Computed values

Cs5KAsI3 (Pmc21), no spin | r²SCAN | average volume per atom: 56.7 Å^3/atom
MoMnSb₂ (No. 156) | r²SCAN+rVV10 | average volume per atom: 22.4 Å^3/atom
Ga₂Sb₂S (No. 166) | rev-vdW-DF2 | average volume per atom: 30.7 Å^3/atom
YIn3N4 (Pmn21) | r²SCAN | average volume per atom: 15.4 Å^3/atom
Cs6MgGe8 (Pnnm) | HSE | average volume per atom: 40.2 Å^3/atom
SmCu₃ScTc₃O₁₂ (No. 148) | r²SCAN+U+rVV10 | average volume per atom: 10.7 Å^3/atom
Co₃Pd₉Te₈ (No. 5) | r²SCAN | average volume per atom: 20.9 Å^3/atom
Au₂HfO₅ (No. 14) | r²SCAN | average volume per atom: 12.9 Å^3/atom
Pt₃InAs₅ (No. 160) | r²SCAN+rVV10 | average volume per atom: 20.4 Å^3/atom
double perovskite Ca₂CrOsO₆ | r²SCAN+U | average volume per atom: 11.2 Å^3/atom
Sr₈Ti₅Tc₃O₂₄ (No. 47) | r²SCAN+U | average volume per atom: 12.1 Å^3/atom
Ta6GeBi (P4/mmm) | r²SCAN | average volume per atom: 18.4 Å^3/atom
Ga2GeO5 (P-1) | r²SCAN | average volume per atom: 10.6 Å^3/atom
CoMoF5 (I-4) | r²SCAN+U | average volume per atom: 14.3 Å^3/atom
GeTaO4 (Cmcm) | r²SCAN | average volume per atom: 14.4 Å^3/atom
TaVO₄F₂ (No. 1) | r²SCAN | average volume per atom: 15.3 Å^3/atom
Fe₂Co₃In (No. 164) | r²SCAN | average volume per atom: 12.6 Å^3/atom
TiCr₃B₈ (No. 160), spin-paired calculation | r²SCAN | average volume per atom: 7.9 Å^3/atom
Sr₇Ru₈O₂₄ (No. 123) | r²SCAN | average volume per atom: 12.3 Å^3/atom
Sc3Ga2 (P-3m1) | r²SCAN | average volume per atom: 21.8 Å^3/atom [expt.: Sc3Ga2 (I4/mcm): volume = 20.35 Å³/atom (diffraction)]
V₁₂Cu₃Ga₄AlN₄ (No. 1) | r²SCAN | average volume per atom: 11.5 Å^3/atom
Hf₃FeCo₂N (No. 216) | r²SCAN | average volume per atom: 14.1 Å^3/atom
La₃Zr₅Ta₂ (No. 59) | r²SCAN | average volume per atom: 25.6 Å^3/atom
ZrNbWN5 (P-1) | r²SCAN | average volume per atom: 13.4 Å^3/atom